[SevenNet-l3i5 (machine-learned potential)] trigonal IrRhCo₂ (P3m1): bulk modulus K = 275 GPa
[LAK] InAl2N3 (P3m1): formation enthalpy = -1.0 eV atom⁻¹
[GW (G₀W₀@PBE)] monoclinic HfPtS₂Se₂ (Pm): calculated minimum direct energy gap = 1.394 eV
[PET-OMat-S (machine-learned potential)] orthorhombic Mn₂Fe₅Pt (Amm2): bulk modulus K = 177 GPa
[SevenNet-0 (machine-learned potential)] tetragonal lanthanum tantalate (LaTaO₄) (P4̄m2): formation enthalpy = -3.0 eV atom⁻¹
[DFT (LDA)] WMoS4 (P-6m2), +1.2% uniaxial strain along [0001]: E(ε) − E(0) = 0.194 meV per atom, uniaxial stress (+ tensile, − compressive) = 0.567 GPa
[DFT-PBEsol] hcp tantalum metal (P6₃/mmc): volume = 18 Å³ per atom; vs experiment: Ta (P-421m): volume 18.41 Å³/atom (diffraction)
[DFT-PBE] GeSi3O8 (P321), P321 order with 12% unlike pairs: formation enthalpy = -2.5 eV atom⁻¹